First-principles data

PBEsol gives WSe3 (space group Pm-3m) a bulk modulus of 84 GPa.
PET-OMat-S (machine-learned potential) predicts that corundum-type In2S3 has a bulk modulus of 70 GPa. As measured, In2S3 (I41/amd) has a bulk modulus of 57 GPa (powder, 300 K, synchrotron X-ray diffraction in a diamond anvil cell).
PET-MAD-S 1.6 (machine-learned potential) predicts that fluorite-type AuGa2 has a bulk modulus of 88 GPa.
PET-OMat-S (machine-learned potential) predicts that ZnO (space group P42/mnm) has a bulk modulus of 120 GPa. Experiment gives ZnO (wurtzite, P63mc) a bulk modulus of 142.4 GPa.
MACE-MPA-0+D3(BJ) (machine-learned potential) gives TlRbAu2O4 (space group Amm2) (remark: doubtful: it relaxed to a cell whose proportions differ from the given one's by over 8%) a bulk modulus of 35 GPa.
SevenNet-0 (machine-learned potential) gives Na2PrTe2F (space group Cmmm, No. 65) a bulk modulus of 29 GPa.
PET-OMAD-S (machine-learned potential) gives K2AgInCl6 (space group Fm-3m) a bulk modulus of 32 GPa.
PBEsol predicts that GeHfO4 (space group Cmmm, No. 65) has a bulk modulus of 228 GPa. When GeHfO4 (I41/a) is measured, the bulk modulus is 242 GPa (high-pressure angle-dispersive powder X-ray diffraction).
GFN1-xTB (tight binding) gives Pb6SeTe5 (space group P2/m, No. 10) a bulk modulus of 96 GPa.
PBEsol predicts that L12 ScPd3 has a bulk modulus of 169 GPa.
SevenNet-0 (machine-learned potential) predicts that TiNbO4 (space group P21/c) has a bulk modulus of 250 GPa.
SevenNet-0 (machine-learned potential) predicts that ScBa2TaO6 (space group P4/mmm, No. 123) (P4/mmm site ordering, fraction of unlike pairs = 67%) has a bulk modulus of 141 GPa.
PET-OMat-S (machine-learned potential) predicts that Hf6ReGa2 (space group P-62m, No. 189) has a bulk modulus of 114 GPa.
EAM (force field) gives CoPt (space group Pm-3m, No. 221) (remark: doubtful: the cell is unstable against strain in DFT) a bulk modulus of 233 GPa.
rigid-ion Morse (force field) gives CaSrZr2O6 (space group P4/mmm) a bulk modulus of 184 GPa.
PET-OMat-S (machine-learned potential) predicts that ZnSiN2 (space group R-3m, No. 166) (fixed ZnGeN2 cell) has a bulk modulus of 126 GPa.
r2SCAN predicts that RbSr2AsBr2 (space group P-6m2, No. 187) has a bulk modulus of 25 GPa.
PBEsol predicts that NbRuIrCo (space group Pmmm, No. 47) has a bulk modulus of 301 GPa.
PBE predicts that TiN has a bulk modulus of 279 GPa. As measured, TiN (Fm-3m) has a bulk modulus of 282 GPa (powder, radial X-ray diffraction in a diamond-anvil cell at 54.7 degrees).
r2SCAN predicts that cubic perovskite YAlO3 has a bulk modulus of 222 GPa. Experimentally, YAlO3 (GdFeO3-type perovskite, Pnma) has a bulk modulus of 192 GPa (isothermal, from high-pressure compression).
PET-OMAD-S (machine-learned potential) predicts that Pt8In2Bi (space group P4/mmm, No. 123) has a bulk modulus of 179 GPa.
PBE predicts that coloradoite (HgTe) has a bulk modulus of 35 GPa. Experimentally, it has a bulk modulus of 47.59 GPa.
MACE-MPA-0 (machine-learned potential) predicts that Ba3HfNb2O9 (space group P4/mmm, No. 123) has a bulk modulus of 156 GPa.
PBE+D3 gives LaIn3 (space group Pm-3m, No. 221) a bulk modulus of 53 GPa.
PBE gives CdAs2O6 (space group P-31m, No. 162) (fixed MnAs2O6 cell) a bulk modulus of 177 GPa.
PBEsol predicts that Cu has a bulk modulus of 175 GPa. In experiments on it, the bulk modulus is 137.8 GPa.
revPBE+D3(BJ) gives Al3PAs2 (space group P3m1, No. 156) a bulk modulus of 82 GPa.
PET-OMAD-S (machine-learned potential) gives ordered AlP0.25As0.5Sb0.25 (space group Pm, No. 6) a bulk modulus of 66 GPa.
PBEsol predicts that Y2AlN3 (space group Immm, No. 71) has a bulk modulus of 180 GPa.
r2SCAN predicts that InAlN2 (space group P3m1) has a bulk modulus of 169 GPa.
PET-OMAD-S (machine-learned potential) predicts that Ge4S7Se (space group R3m) has a bulk modulus of 56 GPa.
MACE-MPA-0 (machine-learned potential) gives TiWRu2 (space group P4/mmm, No. 123) a bulk modulus of 279 GPa.